Simulation summary

MoP (space group P-6m2, No. 187) (+0.8% strain applied along the [0001] axis) was studied in r2SCAN, where its intrinsic resistivity at 300 K equals 11.3 μΩ·cm.

Experimentally, NbB2 (P6/mmm) at ambient pressure has a resistivity of 12 μΩ cm (295 K, handbook value). Within r2SCAN, AlB2-type NbB₂ (space group P6/mmm, No. 191) (under 6 GPa) is found to have an intrinsic resistivity at 300 K of 8.8 μΩ·cm.

TaHfC₂ (space group P4/mmm, No. 123) (superlattice with a 1 + 1 repeat) was studied in r2SCAN, where its intrinsic resistivity at 300 K equals 18.1 μΩ·cm.

Within PBEsol, AlZr₂HfN₄ (space group I-4m2, No. 119) is found to have an intrinsic resistivity at 300 K of 15.1 μΩ·cm.